Calculated properties

PBEsol run on (001)-oriented Zr2HfN3 surface [Immm], film thickness 14.4 Å finished: ⟨dNN⟩ = 2.207 Å, distance between the top and bottom atomic planes of the slab = 12.61 Å, minimum interatomic distance = 2.141 Å
MACE-MPA-0 (machine-learned potential) run on Zr3TaSi4 [Pm] finished: E_form = -0.82 eV per atom
rev-vdW-DF2 run on IrRuSi2, (110) slab, ~15 Å thick, outermost Ru replaced by Ni finished: average DOS within approximately ±0.2 eV of the Fermi level = 0.518 states/eV per atom
r²SCAN+D3(BJ)-ATM run on In4AlGaAs6 [Cm] finished: V/N = 26.1 A^3/atom
PBEsol run on Ge10SiCP12, sheet finished: E_form = 0.08 eV per atom
LDA run on (010)-oriented W3Ge2Si4 surface [Fmm2], film thickness 13.8 Å finished: average DOS within approximately ±0.2 eV of the Fermi level = 0.532 states/eV per atom
PBE run on galena (PbS), substitutional Se on the S site, 1 in every 16 substituted finished: energy of substitution = 0.03 eV
SevenNet-l3i5+D3(BJ) (machine-learned potential) run on Sn3GeO8 [Immm], substitutional Sb on the Sn site (site 2 of 2), 1 in every 6 substituted finished: energy of substitution = 1.30 eV
PBEsol+D3(BJ) run on GaInSe2 [R3m], two-dimensional (2D) nanosheet, 2-layer slab (remark: doubtful) finished: E_vac − E_VBM = 5.75 eV
LDA run on (11-20)-oriented rhombohedral Bi surface, film thickness 11.3 Å finished: WF = 4.30 eV; vs experiment: Bi (R-3m): work function = 4.22 eV (relatively uncertain, photoemission)
PBEsol run on EuFe2As2 [I4/mmm], neutral As vacancy, 25-atom cell (remark: doubtful) finished: mean outward relaxation of the nearest neighbours around the defect = -0.246 Å, maximum host-atom displacement = 0.252 Å
PBEsol run on (11-20)-oriented HgCdSTe surface [P3m1], film thickness 8.7 Å finished: surface energy per unit area = 0.14 J m⁻²
PBEsol run on (010)-oriented Bi2AgS3Br surface [P2_1/m], film thickness 6.0 Å finished: E_vac − E_VBM = 5.66 eV
r²SCAN+rVV10 run on MnPSe3 [R-3], two-dimensional (2D) nanosheet, 1 layer thick (remark: not the ground state) finished: largest local magnetic moment (spin contribution) = 4.367 μ_B
PBEsol run on (10-10)-oriented InSc2 surface [P6_3/mmc], film thickness 17.3 Å finished: surface energy per unit area = 1.41 J m⁻²
MACE-MPA-0 (machine-learned potential) run on TiZrPb2O6 [Pm], neutral Ti interstitial, pure-element reservoirs, 30-atom supercell (remark: doubtful: it relaxed to a cell whose proportions differ from the given one's by over 8%) finished: formation energy = 0.64 eV
PW91 run on Ga2AlP2Sb [P3m1], (11-20) surface, 8.1 Å film (remark: doubtful: it includes the strain energy of another functional's geometry) finished: surface energy per unit area = 0.54 J m⁻²
r2SCAN run on VTiHf2O8 [Pm], neutral O vacancy (site 6 of 8), 24-atom supercell finished: calculated largest Eg near the Fermi energy = 2.305 eV, calculated energy of the lowest unoccupied state relative to the highest occupied state = 0.394 eV
PBEsol run on (11-20)-oriented Cu2ScN2Cl surface [P-6m2], film thickness 9.5 Å finished: WF = 4.70 eV
PBE run on FeNi4 [I4/m] finished: average DOS within approximately ±0.4 eV of the Fermi level = 1.163 states/eV per atom, spin polarization around the Fermi energy = -61.66 %, largest local magnetic moment (spin contribution) = 2.797 μ_B
PBE run on W2CuLi2O8 [P-1] finished: V/N = 11.3 A^3/atom; vs experiment: volume = 10.64 Å³/atom (diffraction)
PBE run on (010)-oriented ScY2NaS4 surface [C2/m], film thickness 9.7 Å finished: surface energy per unit area = 0.93 J m⁻²
SCAN run on cubic Laves phase V2Zr, substitutional Hf on the Zr site, 1 in every 8 substituted finished: average DOS within approximately ±0.4 eV of the Fermi level = 1.921 states/eV per atom
PBE run on chalcopyrite CuInSe2 [I-42d], (110) surface, 8.3 Å film finished: E_vac − E_VBM = 5.01 eV; vs experiment: CuInSe2 (I-42d): ionisation energy = 5.65 eV (single crystal, (011) face, photoelectron spectroscopy)
PBEsol run on ZrVC2 [R-3m], (11-20) surface, 7.8 Å film finished: surface energy per unit area = 3.03 J m⁻²
PBEsol run on vacancy-ordered double perovskite PtCs2I6, substitutional Fe on the Pt site, 1 in every 4 substituted (remark: doubtful: the moment doesn't fit the electron count, so bands are partly filled on this k-mesh) finished: total spin magnetic moment of the cell = 4.749 μ_B, largest local magnetic moment (spin contribution) = 3.465 μ_B
PBE+D3(BJ) run on GaSe, two-dimensional (2D) nanosheet finished: E_vac − E_CBM = 4.08 eV
PBEsol run on Al2In3N2As3 [Cm] (remark: doubtful: it includes the strain energy of another functional's geometry) finished: E_form = -0.24 eV per atom
rev-vdW-DF2 run on MoTiS4 [P-6m2], substitutional As on the S site (next to 3 Mo), 1 in every 16 substituted finished: average DOS within approximately ±0.4 eV of the Fermi level = 0.401 states/eV per atom
r2SCAN run on Cd3Zn2S3Se2 [Cm] finished: calculated largest Eg near the Fermi energy = 1.213 eV, calculated energy of the lowest unoccupied state relative to the highest occupied state = 1.213 eV
PBE run on NbHfCN [R3m] finished: average DOS within approximately ±0.4 eV of the Fermi level = 0.332 states/eV per atom
r2SCAN run on (11-20)-oriented SnNaN surface [P6_3mc], film thickness 10.0 Å finished: E_vac − E_CBM = 2.71 eV